First-principles data

At the PBE+D3(BJ) level, ordered AgGaSe₀.₅Te₁.₅ (Pmm2, No. 25) (at 4.5 GPa) (remark: doubtful) shows a mean density of states in a window of roughly ±0.2 eV centred on E_F of 0.423 states/eV per atom.

According to HSE03, LaLuY2O6 (I-42m) has a theoretical min. direct gap of 4.006 eV.

According to PET-OMat-S (machine-learned potential), ZrHf₄C₂N₃ (Imm2, No. 44) (+1.5% biaxial strain in the (001) plane) has a V/N of 12.4 Å³/atom.

According to MACE-MPA-0 (machine-learned potential), ordered Ba₀.₅Ca₀.₅VO₃ (P6̄m2, No. 187) has a wavenumber of the lowest-lying optical phonon at the Brillouin zone centre (negative if imaginary) of -171.5 cm^-1.

According to DFT-PBE, PbSi₂ (C2/m, No. 12) has a mean density of states in a window of roughly ±0.2 eV centred on E_F of 0.094 states/eV per atom.

According to DFT-PBE, CuGaS2 (P3m1) (-1% biaxial strain in the (0001) plane) (remark: doubtful) has a mean density of states in a window of roughly ±0.2 eV centred on E_F of 0.099 states/eV per atom.

At the PBE+U level, NaTlNi2O3 (P212121) shows a net spin moment of 0.00 μ_B/atom.

According to DFT-PBE, TaAlBiKO₆ (P4mm, No. 99) has a theoretical min. direct gap of 2.880 eV.

According to revPBE, B2 TiNi (Pm-3m) has a mean density of states in a window of roughly ±0.2 eV centred on E_F of 1.426 states/eV per atom.

At the DFT-PBEsol level, Al₁₀WNb (P312, No. 149) shows a V/N of 15.6 Å³/atom.

According to DFT-PBE, ordered Sc₀.₇₅Al₀.₂₅N (C2/m, No. 12) (+4.5% shear strain between [100] and [010]) (remark: doubtful) has an effective mass of electrons of 0.29 m_0.

According to DFT-PBE, InZnFeCr (P4mm, No. 99) has a ΔH_f of 0.29 eV atom⁻¹.

At the DFT-PBEsol level, LiCdPtSn (F-43m) (on the lattice of LiMgPtSn) shows a theoretical energy gap of 0.00 eV.

At the DFT-PBEsol level, NiAl (P4/nmm) shows a ΔH_f of -0.44 eV atom⁻¹. In experiments on NiAl (Pm-3m), the formation enthalpy is -120 kJ/mol (thermochemical measurement).

At the GFN1-xTB (tight binding) level, GaB₅N₅P (Cm, No. 8) shows a wavenumber of the lowest-lying optical phonon at the Brillouin zone centre (negative if imaginary) of -32.11 cm^-1.

At the DFT-PBE level, ZrGeSiN₄ (Cm, No. 8) (remark: doubtful: it includes the strain energy of another functional's geometry) shows a ΔH_f of -0.53 eV atom⁻¹.

According to HSE06@PBE, ordered W₀.₅Mo₀.₅O₂ (P6̄m2, No. 187) (-3% biaxial strain in the (0001) plane, other dimensions held) has a theoretical min. direct gap of 2.262 eV.

According to DFT-PBEsol, VHfO₄ (Pmc2₁, No. 26) has a mean density of states in a window of roughly ±0.4 eV centred on E_F of 0.235 states/eV per atom, an electron spin polarization in an energy window around E_F of 68.53 % and a largest single-site spin moment (m_max) of 0.700 μ_B.

At the DFT-PBE level, YBiO4 (I41/amd) shows a mass per unit volume of 6.264 g cm⁻³, an average nearest-neighbor distance of 2.071 Å, an a of 7.388 Å, a unit-cell parameter c of 7.030 Å and a Bi-site bond length averaged over the 4 nearest neighbours of 2.021 Å.

At the LAK level, Al₃PAs₂ (I4̄m2, No. 119) (remark: doubtful) shows an effective mass of electrons of 0.35 m_0.

At the PBE+D3(BJ) level, CuAlCl2Br2 (Cm) (+2% uniaxial strain along [010], other dimensions held) shows an effective mass of electrons of 0.40 m_0.

At the DFT (r2SCAN) level, rock-salt baria (Fm3̄m, No. 225) (at 1 GPa) shows an effective mass of electrons of 0.47 m_0. As measured, BaO (phase not stated) at ambient pressure has an electron mass of 0.86 m_e (500 to 700 K, polaron, Hall mobility).

At the PET-OMat-S (machine-learned potential) level, HfWN2 (Imm2) shows a VRH shear modulus G of 169.4 GPa, a Hill-averaged Young's modulus of 427.8 GPa, a Poisson's ratio (Voigt–Reuss–Hill average) of 0.263, a polycrystalline longitudinal sound velocity of 6.006 km/s, a transverse wave speed c_T in a polycrystalline solid of 3.405 km/s and a Debye temperature from elastic constants of 505.4 K.

At the DFT (LDA) level, TaInSr₂O₆ (P4/mmm, No. 123) shows an effective mass of electrons of 0.44 m_0.